Simulation summary

| formula | space group | theory | remark | volume [Å³/atom] | experiment |
|---|---|---|---|---|---|
| tetragonal K5AuI4 | I4/mmm | r²SCAN | - | 43.3 | - |
| cubic V12GeAs3 | Fm-3 | PBEsol | - | 12.9 | - |
| Pd2CoCuIn8 | I4/mmm | PBEsol | - | 20.5 | - |
| NbVMn2 | P4/mmm | SevenNet-0 (machine-learned potential) | - | 12.9 | - |
| orthorhombic SiSn | Pnnm | HSE06 | - | 27.0 | - |
| monoclinic Pb2RuBiO6 | P2_1/c | PBEsol | not the ground state | 14.2 | - |
| triclinic Ga6As4PSb | P1 | HSE06 | - | 23.6 | - |
| tetragonal cadmium sulfide | P4_2/mnm | r²SCAN | doubtful | 26.7 | CdS (F-43m): volume 24.81 Å³/atom (diffraction) |
| Ca2WO5 | C2 | mBEEF | - | 15.6 | - |
| rhombohedral FeCo3Ni4 | R3m | PBEsol | - | 10.5 | - |
| monoclinic Ag2Sb2SeS5 | Cm | AM05 | - | 24.8 | - |
| monoclinic Y3LuS4Te2 | C2 | PBEsol | doubtful: it relaxed to a cell whose proportions differ from the given one's by over 8% | 28.7 | - |